First-principles data

Mn<sub>2</sub>AuZn (P4/mmm) | DFT (PBE) (remark: not the ground state) | energy of formation 0.04 eV per atom
PbSnI<sub>4</sub>, two-dimensional structure | MACE-MPA-0 (machine-learned potential) | energy of formation -0.76 eV per atom
CuInSn (Amm2) | DFT (PBEsol) | energy of formation 0.06 eV per atom
GeSi<sub>3</sub>C<sub>4</sub> (R3m) | DFT-LDA (remark: doubtful: it includes the strain energy of another functional's geometry) | energy of formation 0.59 eV per atom
Ru<sub>5</sub>Ga<sub>3</sub> (Cmmm) | DFT (PBEsol) (remark: doubtful: it includes the strain energy of another functional's geometry) | energy of formation -0.11 eV per atom
V9Co3InGa3 (Pm) | DFT (PBE) | energy of formation -0.13 eV per atom
TiMoAl6 (C2/m) | optB88-vdW | energy of formation -0.37 eV per atom
CdHg<sub>5</sub>S<sub>6</sub> (C2) | DFT (PBE) | energy of formation -0.23 eV per atom
WSiC<sub>2</sub> (P6<sub>3</sub>mc) | DFT (PBE) | energy of formation 0.31 eV per atom
SiP (silicon monophosphide) (C2/m) | PET-MAD-S 1.6 (machine-learned potential) (remark: doubtful: it includes the strain energy of another functional's geometry) | energy of formation -0.17 eV per atom [lab value: SiP (Cmc21): formation enthalpy = -61.9 kJ/mol, or -0.321 eV/atom (298 K)]
IrNiGe (Pmn2<sub>1</sub>) | DFT (PBEsol) | energy of formation -0.24 eV per atom
δ′-niobium(III) nitride (P6<sub>3</sub>/mmc) | DFT-LDA (remark: doubtful: it includes the strain energy of another functional's geometry) | energy of formation -1.57 eV per atom [lab value: NbN (hexagonal): formation enthalpy = -56.8 kcal/mol]
CaYPS (P4/mmm) | SevenNet-0 (machine-learned potential) | energy of formation -1.81 eV per atom
Fe3Si (Fm-3m) | SevenNet-l3i5 (machine-learned potential) | energy of formation -0.39 eV per atom [lab value: formation enthalpy = -81 kJ/mol]
TaCu (Pm-3m), P4/mmm before relaxation | PET-OMat-S (machine-learned potential) | energy of formation 0.19 eV per atom
Ge5Si (I-4m2) | r2SCAN meta-GGA | energy of formation 0.01 eV per atom
Hf<sub>2</sub>TiMoN<sub>4</sub> (P4mm) | r2SCAN meta-GGA | energy of formation -1.55 eV per atom
SbBAs<sub>2</sub> (P-3m1) | optB88-vdW (remark: doubtful: it includes the strain energy of another functional's geometry) | energy of formation 0.28 eV per atom
PrPdInO<sub>4</sub> (I4mm) | r2SCAN meta-GGA (remark: doubtful: it includes the strain energy of another functional's geometry) | energy of formation -1.91 eV per atom
ZrTaSiGe (Pmm2) | DFT (PBEsol) | energy of formation -0.43 eV per atom
NbZrTi<sub>2</sub>O<sub>8</sub> (P-4m2) | DFT (PBEsol) | energy of formation -3.02 eV per atom
Bi<sub>2</sub>SbTe<sub>3</sub> (P3m1) | PET-OMat-S (machine-learned potential) (remark: doubtful: it includes the strain energy of another functional's geometry) | energy of formation -0.13 eV per atom
Mg<sub>3</sub>ZnF<sub>8</sub> (Pmmm) | DFT-LDA | energy of formation -3.36 eV per atom
NaLiAl2Se4 (C2221) | r2SCAN meta-GGA | energy of formation -1.21 eV per atom
2H-WSSe (P63mc) | DFT (PBEsol) (remark: doubtful: it includes the strain energy of another functional's geometry) | energy of formation -0.76 eV per atom
Ga6N5P (P3m1) | PBE+D3 (remark: doubtful: it includes the strain energy of another functional's geometry) | energy of formation -0.39 eV per atom
Ta2PVO10 (Pm) | DFT-LDA | energy of formation -2.69 eV per atom
TaNb<sub>2</sub>C<sub>3</sub> (Immm) | DFT (PBE) (remark: doubtful: it includes the strain energy of another functional's geometry) | energy of formation -0.63 eV per atom
K<sub>2</sub>TiCl<sub>6</sub> (potassium hexachlorotitanate(IV)) (Fm-3m) | DFT-LDA | energy of formation -2.00 eV per atom [lab value: formation enthalpy = -1747 kJ/mol]
Ba3CoNbO7 (Aea2) | PBE+U | energy of formation -2.83 eV per atom
Mn4Hf2Si3Ge (Pma2) | DFT (PBE) | energy of formation -0.55 eV per atom
rock-salt silver monobromide | DFT (PBEsol) | energy of formation -0.38 eV per atom [lab value: formation enthalpy = -99.34 kJ/mol, or -0.51478 eV/atom (bromyrite, 298.15 K)]